DFT results

With PET-MAD-S 1.6 (machine-learned potential), we obtain for Hf₃CN₂ (space group C2/m) a shear modulus (VRH average) of 156.3 GPa, a polycrystalline Young's modulus (Hill) of 379.2 GPa, an isotropic Poisson ratio (VRH) of 0.213, a longitudinal wave speed cL in a polycrystal of 5.670 km s⁻¹, a polycrystalline shear wave velocity of 3.422 km s⁻¹ and a Debye temperature from elastic constants of 492.9 K.

Calculations on ordered Hf₀.₅Zr₀.₅O₂ (space group Pmmn) (-3% (001) biaxial strain, out-of-plane dimension fixed) with GGA-PBEsol yield a mean distance to the closest neighbouring atom of 2.043 Å, a shortest Hf–neighbor distance in the first coordination shell of 2.037 Å and a longest Hf–neighbour distance in the first coordination sphere of 2.038 Å.

With GGA-PBE, we obtain for Al2AsSb (space group Pmn21) an electron effective mass m* of 0.37 m_e.

Calculations on ordered W₀.₅Mo₀.₅ (space group Cmmm) (-1.2% (001) biaxial strain) with WC (remark: without LO-TO splitting) yield a highest Γ-point phonon frequency of 255 cm⁻¹.

With r²SCAN+D3(BJ), we obtain for AlB₃As₄ (space group Imm2) (at 4.5 GPa) (remark: doubtful: the average over energy may be far from the value at the Fermi level itself, and can even change the other way) a density of states N(E) averaged over approximately EF ± 0.4 eV of 0.139 states/eV per atom.

With PET-OMat-S (machine-learned potential), we obtain for ordered ZnS₀.₅Se₀.₅ (space group P3m1) (+3% (112̄0) biaxial strain) an average volume per atom of 22.8 A^3/atom.

With LAK, we obtain for rock-salt TiC (space group Fm-3m) an isotropic Poisson ratio (VRH) of 0.203, a longitudinal wave speed cL in a polycrystal of 10.33 km s⁻¹, a polycrystalline shear wave velocity of 6.304 km s⁻¹ and a Debye temperature from elastic constants of 951.1 K. Experiment gives it a Poisson's ratio of 0.19, a longitudinal speed of sound of 10.12 km/s (ceramic, ultrasonic pulse-echo), a transverse speed of sound of 6.1 km/s (ceramic, 96% dense, pulse-echo ultrasonic) and a Debye temperature of 923 K.

With LDA (VWN), we obtain for HgBr₂ (space group P4₂/nmc) (-1% (001) biaxial strain) a calculated minimum vertical band gap of 1.116 eV. Experimentally, unstrained HgBr2 (Cmc21) has a band gap of 3.5 eV.

With PET-OMat-S (machine-learned potential), we obtain for BaSrAl₇Ge (space group P4mm) (+2% (001) biaxial strain) an average volume per atom of 23.4 A^3/atom.

With GGA-PBE, we obtain for Ba2ZrTiO6 (space group P4/mmm) (-3% uniaxial strain along [110], other dimensions held) a calculated minimum vertical band gap of 2.359 eV.

Calculations on TiO2 (space group Fd-3m) with revPBE yield an average volume per atom of 25.0 A^3/atom. Experiment gives TiO2 (P42/mnm) a volume of 10.38 Å³/atom (diffraction).

With GGA-PBE, we obtain for orthorhombic TiNiSi (space group Pnma) (at 6 GPa) an a-axis lattice constant of 6.089 Å, a b of 3.626 Å, a unit-cell edge length c of 6.963 Å, a mass density of 5.817 g/cm^3, a mean distance to the closest neighbouring atom of 2.377 Å and a shortest Ti–neighbor distance in the first coordination shell of 2.558 Å. In experiments on TiNiSi (Pnma), a = 6.139 Å (powder, Guinier X-ray diffraction, on the paper's own axes).

With PW91, we obtain for ordered PtGe₀.₅Si₀.₅ (space group Pmn2₁) (+1% (010) biaxial strain) a total DOS at the Fermi energy of 0.232 states/eV per atom.

With HSE06@PBE, we obtain for SnSi₅ (space group Imm2) (-1% (001) biaxial strain) a calculated minimum vertical band gap of 1.126 eV.

Calculations on LuVHg (space group I4mm) with GGA-PBEsol (remark: not the ground state) yield a mass density of 11.58 g/cm^3, a mean distance to the closest neighbouring atom of 2.948 Å, an a-axis lattice constant of 3.586 Å, a unit-cell edge length c of 9.508 Å and a mean distance between the lutetium site and the 12 closest atoms of 3.132 Å.

Calculations on ordered CaZr₀.₅Ti₀.₅O₃ (space group R3m) with SevenNet-0 (machine-learned potential) yield a lowest optical-branch frequency at the BZ center (negative for an imaginary mode) of -201.9 cm⁻¹.